Calculated properties

SCAN predicts that Ba2SrTi3O9 in Pmm2 has a computed bandgap energy of 2.20 eV. PBE+U gives CoP2O4 in P42/mbc a mean atomic volume of 13.6 Å³ per atom. PET-OMat-S (machine-learned potential) predicts that Co1 Mn1 Ni1 Pt1 in Pmmm has an isotropic shear modulus μ (Hill approximation) of 97.02 GPa, a Young's modulus (Voigt–Reuss–Hill average) of 228.8 GPa, a Poisson's ratio (Hill) of 0.179, a longitudinal sound velocity v_l (polycrystalline) of 4.512 km/s, a shear sound speed (polycrystalline) of 2.821 km/s and an elastic Debye temperature θ_D of 398.4 K. GGA-PBEsol predicts that Al4 As2 P1 Sb1 in I-4 ((110) biaxial strain, ε = +0.8%) has a hole effective mass m_h* harmonically averaged over directions of 0.238 m_0, an elastic strain energy of 1.281 meV per atom and an average in-plane normal stress (+ tensile, − compressive) of 1.116 GPa. vdW-DF-cx gives N2 Ta1 V1 in P-6 ((0001) biaxial strain, ε_∥ = +2%, ε_⊥ = 0) a density of states N(E) averaged over approximately E_F ± 0.4 eV of 0.244 states/eV per atom. SCAN predicts that B1 In1 N2 in P3m1 has an effective mass of electrons of 0.19 m_0. HSE gives Se5 Te1 in P1 (-3% [001] uniaxial strain, lateral dimensions fixed) a computed bandgap energy of 0.91 eV. PBE+U predicts that Mn1 Ni7 O8 in Fm-3m has a unit-cell edge length a of 8.495 Å. DFT-LDA gives an ultrathin sheet of S1 Sb6 Se4 Te4 (remark: doubtful) an E_vac − E_CBM of 4.99 eV. r²SCAN gives ZrGeO4 in P-4m2 (remark: doubtful: it includes the strain energy of another functional's geometry) a formation energy from the elements of -2.54 eV/atom. When HfS2 (1T, P-3m1) is measured, the highest zone-centre phonon is 340.2 cm⁻¹ (300 K, Raman scattering). PBE+D3(BJ) gives HfS2 (hafnium disulfide) in P6_3mc (remark: without LO-TO splitting) a highest optical phonon frequency at Γ of 333 cm^-1. GGA-PBEsol predicts that Ge3 Si7 Sn4 in R3m has a density of states N(E) averaged over approximately E_F ± 0.4 eV of 0.133 states/eV per atom. HSE predicts that Ba1 O6 Ru2 Sr1 in Imm2 has a maximum local spin moment of 1.106 μB. r²SCAN+rVV10 predicts that C3 Ta2 Zr1 in P2_1/m has a computed bandgap energy of 0.00 eV. GGA-PBEsol predicts that Cd1 Se3 Te1 Zn3 in Cm (-3.6% [010] uniaxial strain, lateral dimensions fixed) has an elastic strain energy of 9.783 meV per atom and a uniaxial stress (tension positive) of -3.360 GPa. GGA-PBEsol predicts that Ga6AsN5 in P31m has a unit-cell edge length a of 5.742 Å, a lattice parameter c of 5.394 Å, a ρ_calc of 6.074 g/cm³, an average nearest-neighbor distance of 1.991 Å, a d_min(Ga–first shell) of 1.931 Å and a longest Ga bond length in the first coordination shell of 2.040 Å. MS2 predicts that Cr1 Fe1 Ni3 Pt3 in P-4m2 has a density of states N(E) averaged over approximately E_F ± 0.2 eV of 0.824 states/eV per atom, a spin polarisation near the Fermi level of 29.38 % and a maximum local spin moment of 3.275 μB. r²SCAN predicts that Ga2 In1 N5 Sc2 in Immm has an effective mass of electrons of 0.55 m_0. PET-OMat-S+D3(BJ) (machine-learned potential) predicts that Bi2TiWO8 in C2 (remark: without LO-TO splitting) has a highest optical phonon frequency at Γ of 779 cm^-1. As measured, unstrained In0.5Ga0.5Sb (alloy, F-43m) has a band gap of 0.34 eV. HSE gives ordered In0.5Ga0.5Sb in P3m1 (uniaxial strain ε = -3.6% along [11-20]) (remark: doubtful: the step to a band edge, which was taken from another method's bands, may not hold here) a computed bandgap energy of 0.00 eV. PBE+U gives F6 Li1 Tl2 V1 in C2/c a total magnetic moment per atom of 0.00 Bohr magnetons per atom. SCAN gives Au1 Pb4 Rh1 in I422 a density of states N(E) averaged over approximately E_F ± 0.2 eV of 0.524 states/eV per atom. GGA-PBE gives layered LiCoO2 in R-3m (+1% uniaxial strain along [0001]) a lowest Γ-point phonon frequency excluding acoustic modes (imaginary reported as negative) of 214.2 cm^-1. GGA-PBE gives Cr1 Mn2 Si6 in C222 a formation energy from the elements of -0.29 eV/atom. r²SCAN gives C1 Hf4 N3 in C2/m (C2/m site ordering, fraction of unlike pairs = 42%) a formation energy from the elements of -1.84 eV/atom. PBE+D3(BJ) predicts that Cu1 In1 O1 in C2/c (at p = 8 GPa) (remark: doubtful: it relaxed to a cell whose proportions differ from the given one's by over 8%) has a density of states N(E) averaged over approximately E_F ± 0.4 eV of 0.180 states/eV per atom. GGA-PBE predicts that O6 Sn2 Ti1 Zr1 in P4/mmm has a computed bandgap energy of 1.14 eV. RPBE predicts that ordered Sc0.5In0.5N in R-3m has a hole effective mass m_h* harmonically averaged over directions of 0.427 m_0. r²SCAN gives zinc-blende Si0.5Ge0.5 a C44 of 78.05 GPa, a Poisson's ratio (Hill) of 0.198, an empirical Vickers hardness estimate of 9.708 GPa, a longitudinal sound velocity v_l (polycrystalline) of 6.591 km/s, a shear sound speed (polycrystalline) of 4.047 km/s and an elastic Debye temperature θ_D of 479.7 K. PBE+D3(BJ) gives As3 B1 Ga1 Sc1 in P6_3mc a ρ_calc of 5.769 g/cm³, an average nearest-neighbor distance of 2.458 Å, a unit-cell edge length a of 3.487 Å, a lattice parameter c of 19.14 Å and a mean first-shell distance ⟨R⟩ for the Sc site of 2.654 Å. GFN1-xTB (tight binding) predicts that ordered Sn0.5Ge0.5 in Imm2 (uniaxial strain ε = +2% along [010]) has an elastic strain energy of 1.907 meV per atom and a uniaxial stress (tension positive) of 1.166 GPa. In the lab, In (I4/mmm) shows a volume of 26.02 Å³/atom (diffraction). PET-OMat-S (machine-learned potential) gives bcc indium a mean atomic volume of 27.7 Å³ per atom.